Computed values

According to DFT (r2SCAN), TlAgF4 (space group P21/c) has a volume of 15.2 Å³ per atom.
At the r2SCAN+rVV10 level, triclinic Sb2O2(C2O4) (space group P-1) (spin polarization neglected) shows a volume of 15.0 Å³ per atom.
Experimentally, CoF3 (R-3c) has a volume of 12.09 Å³/atom (diffraction). At the r2SCAN+U level, tetragonal cobalt trifluoride (CoF3) (space group I4/mcm) shows a volume of 13.8 Å³ per atom.
At the r2SCAN+U level, orthorhombic BeAlVSiO6 (space group Pna21) shows a volume of 8.5 Å³ per atom.
At the DFT (r2SCAN) level, rhombohedral Co3Ga2Al2 (space group R-3m) shows a volume of 12.9 Å³ per atom.
At the DFT (r2SCAN) level, hexagonal La2ScGa6 (space group P-6m2) shows a volume of 22.0 Å³ per atom.
At the DFT (r2SCAN) level, orthorhombic CdBe2O3 (space group Cmc21) shows a volume of 9.0 Å³ per atom.
According to r2SCAN+rVV10, trigonal SnW2Se6 (space group P312) has a volume of 23.0 Å³ per atom.